monoclinic GePb3Si3Sn (space group No. 8) / DFT-PBEsol / DOS near EF (about ±0.4 eV): 0.180 states/eV per atom
PtS6V2, Ti_V in a sheet, sublattice concentration 1/6 / DFT-r2SCAN / DOS near EF (about ±0.4 eV): 0.223 states/eV per atom
Ca6VO8 (space group I4/mmm), neutral Ca interstitial, 30-atom cell / optB88-vdW+SOC (remark: doubtful: the average over energy may be far from the value at the Fermi level itself, and can even change the other way) / DOS near EF (about ±0.4 eV): 0.183 states/eV per atom
trigonal CNbSnTi (space group No. 164) / DFT-HSE06 / DOS near EF (about ±0.4 eV): 0.390 states/eV per atom
monoclinic V5S8 (pentavanadium octasulfide) (space group No. 12) / DFT-HSE06 / DOS near EF (about ±0.4 eV): 0.186 states/eV per atom / electron spin polarization in an energy window around EF: 60.93 % / largest atomic spin magnetic moment: 2.051 μ_B; vs measured: ordered moment 1.5 μB (for V, neutron diffraction)
hexagonal Al2Pt3Sr (space group No. 191) / DFT-r2SCAN / DOS near EF (about ±0.4 eV): 0.295 states/eV per atom
Hf2TaIr (space group P4/mmm), Pt substituting for Ir, 1 in 8 / DFT-PBEsol / DOS near EF (about ±0.4 eV): 0.841 states/eV per atom
cubic Cu5Mg (space group No. 216), Zn_Mg, sublattice concentration 1/4 / GAM / DOS near EF (about ±0.4 eV): 0.335 states/eV per atom
rhombohedral PTeY2 (space group No. 166), As_P, 25% As doping / optB88-vdW / DOS near EF (about ±0.4 eV): 0.363 states/eV per atom
rhombohedral Sb3Se4 (space group No. 166), Va_Se^{0} (3-fold site), cell size N_atoms = 49 / HSE06+D3(BJ) / DOS near EF (about ±0.4 eV): 0.291 states/eV per atom
Y2CuGeBi (space group P63/mmc), La substituting for Y, 1 in 12 / r²SCAN+SOC / DOS near EF (about ±0.4 eV): 0.248 states/eV per atom
tetragonal Cs2F5Hg (space group No. 123), Va_F^{0} (5-fold site), cell size N_atoms = 32 / HSE12s / DOS near EF (about ±0.4 eV): 0.346 states/eV per atom